DFT results

r2SCAN0 predicts that rock-salt TaC has a compression modulus of 363 GPa. In experiments on it, the bulk modulus is 330 GPa.

r2SCAN0 predicts that KIn(TeO3)2 (Pnma, orthorhombic) has a theoretical E_gap of 5.15 eV.

revTPSS predicts that defect stannite HgIn2Te4 has a formation energy per atom of -0.25 eV atom⁻¹.

r2SCAN0 gives Zn2Mo3O8 (P63mc) (on the r2SCAN+U structure) a theoretical Eg (direct) of 3.87 eV. Measurements on it find a smallest direct gap of 1.9 eV (single crystal, photoelectrochemical photocurrent spectrum).

DFT (r2SCAN) gives Re3B (Cmcm, orthorhombic) a formation energy per atom of -0.22 eV atom⁻¹.

DFT-PBE gives CsCl-type CsI (Pm-3m) a compression modulus of 10 GPa. Experiment gives it a bulk modulus of 12.4 GPa (298 K, adiabatic).

HISS gives paramelaconite (Cu4O3) (at the r²SCAN equilibrium geometry) a theoretical E_gap of 3.40 eV. In experiments on Cu4O3 (I41/amd), the optical gap is 1.37 eV (the onset of strong absorption, above a weaker tail, at room temperature, by optical absorption, on a film).

r2SCAN0 gives gadolinium gallium garnet (Gd3Ga5O12) a theoretical E_gap of 6.45 eV. Experiment gives Gd3Ga5O12 (Ia-3d) a band gap of 5.7 eV (garnet, 298 K).

an optimally tuned hybrid with spin-orbit coupling gives KY(TeO3)2 (Pnma) (on the r2SCAN structure) a theoretical E_gap of 5.23 eV.

BEEF-vdW predicts that CsCl-type TiFe has a magnetic moment per atom of 0.00 Bohr magnetons per atom.

r2SCAN+D4 predicts that Pd2HfGa (Fm-3m) has an a-axis length of 6.360 Å.

r2SCAN+rVV10 gives D03-ordered Fe3Al a magnetic moment per atom of 1.84 Bohr magnetons per atom. Measurements on Fe3Al (Fm-3m) find a saturation moment per atom of 1.3 μB.

PBE+D3 gives kyawthuite (BiSbO4) (C2/c) a cell volume per atom of 13.2 Å3/atom. As measured, it has a volume of 12.86 Å³/atom (293 K, diffraction).

RPBE gives skutterudite CoAs3 (Im-3, cubic) (remark: without LO-TO splitting) an ω_max(Γ) of 297 cm^-1.

HSEsol gives Nb5Ga3 (I4/mcm, tetragonal) an a-axis length of 10.226 Å and a unit-cell edge length c of 5.006 Å. In the lab, Nb5Ga3 (I4/mcm) shows a = 10.301, c = 5.06 Å (diffraction structure refinement).

CAM-B3LYP predicts that CsCdInTe3 (C2/c, monoclinic) (geometry: r2SCAN-rVV10) has a theoretical Eg (direct) of 4.51 eV. When it is measured, the band gap is 1.78 eV (direct).